## Ni2P (space group P-62m), -2.4% uniaxial strain along [0001]
MACE-MPA-0 (machine-learned potential) results
energy relative to the unstrained cell: 2.218 meV/atom
uniaxial stress, positive in tension: -2.562 GPa

## NiFe (space group R-3m)
r²SCAN results
density of states within about 0.2 eV of the Fermi level: 0.929 states/eV per atom
spin polarisation near the Fermi level: -70.24 %
largest spin moment on one atom: 2.857 μB
lab value: Fe0.5Ni0.5 (alloy, Fm-3m): ordered moment 2.6 μB (for Fe, neutron diffraction and magnetometry)

## Hf2ZrBC2 (space group P3m1), +1% uniaxial strain along [0001]
GGA-PBE results
calculated band gap: 0.00 eV

## ordered Ga0.5Al0.5P (space group Cm)
GGA-PBEsol results
remark: doubtful
electron effective mass: 0.34 m_e

## ZrTaNb4N6 (space group P3m1)
rSCAN results
density of states within about 0.4 eV of the Fermi level: 0.439 states/eV per atom

## TaNb2WO8 (space group P-1), -2% uniaxial strain along [010]
r²SCAN results
longest distance from O to its first shell of neighbours: 2.098 Å
mean transverse strain: 0.517 %

## B2NP (space group P-6m2)
rev-vdW-DF2 results
formation energy: 0.11 eV/atom

## Fe5Pt3Ni2 (space group P4/mmm)
GGA-PBEsol results
magnetic moment: 1.60 μB/atom

## TiTaNbN3 (space group Imm2), +1.2% biaxial strain in the (010) plane
GGA-PBE results
density of states within about 0.2 eV of the Fermi level: 0.379 states/eV per atom

## ordered WSe1.5Te0.5, 2D sheet, +0.75% uniaxial strain in its plane, at right angles to a shortest lattice vector
GGA-PBE results
remark: doubtful: the k-points may have missed a band edge, or a crossing of bands
hole mass (harmonic mean over directions): 0.463 m_e

## CsKH4SO5 (space group Cm)
MACE-MPA-0 (machine-learned potential) results
volume: 16.0 Å³/atom

## Ta3Nb5N8 (space group P3m1), -1.6% biaxial strain in the (0001) plane
r²SCAN results
volume: 10.6 Å³/atom

## ordered Hg0.5Zn0.5I2, 2D sheet
GGA-PBE results
ionization potential: 6.30 eV

## MnFeNi (space group Imm2)
MACE-MPA-0 (machine-learned potential) results
lowest optical phonon at the zone centre (negative if imaginary): 137.0 cm⁻¹

## NiAg (space group P4/mmm)
RPBE results
magnetic moment: 0.17 μB/atom

## W2MoN3 (space group P3m1), +2% biaxial strain in the (0001) plane
r2SCAN+rVV10 results
density of states within about 0.4 eV of the Fermi level: 0.697 states/eV per atom

## HfTaSe4, 2D sheet, +2% uniaxial strain in its plane, at right angles to a shortest lattice vector, other dimensions held
GGA-PBEsol results
density of states within about 0.2 eV of the Fermi level: 0.384 states/eV per atom

## ordered Mg0.5Zn0.5O (space group Cm)
PBEsol+D3(BJ) results
calculated smallest direct gap: 1.991 eV
lab value: Mg0.5Zn0.5O (alloy, P63mc): band gap 4.5 eV (film)

## ordered Ba0.5Sr0.5ZrO3 (space group R3m)
rigid-ion Morse (force field) results
remark: doubtful; without LO-TO splitting
highest zone-center phonon: 954 cm-1

## TaSi2 (space group I4/mmm)
PET-OMAD-S (machine-learned potential) results
elastic constant C44: 143.5 GPa
Poisson's ratio (Hill average): 0.247
longitudinal speed of sound in a polycrystal: 5.866 km/s
transverse speed of sound in a polycrystal: 3.400 km/s
elastic Debye temperature: 461.6 K
lab value: TaSi2 (P6222): Debye temperature 465 K (calorimetric, low-temperature specific heat); TaSi2 (P6422): Poisson's ratio 0.19 (295 K, resonant ultrasound spectroscopy)

## Cu2InGaSe4 (space group I-4), +1% biaxial strain in the (001) plane
PET-MAD-S 1.6 (machine-learned potential) results
volume: 23.4 Å³/atom

## CuMn2BiTe4 (space group Cm)
LDA results
magnetic moment: 1.25 μB/atom

## NaCaLaI6 (space group P312)
GGA-PBE results
calculated band gap: 2.84 eV

## ordered Sn0.25Si0.75C (space group P-43m), +0.8% uniaxial strain along [111]
HSE06@PBE results
calculated smallest direct gap: 2.515 eV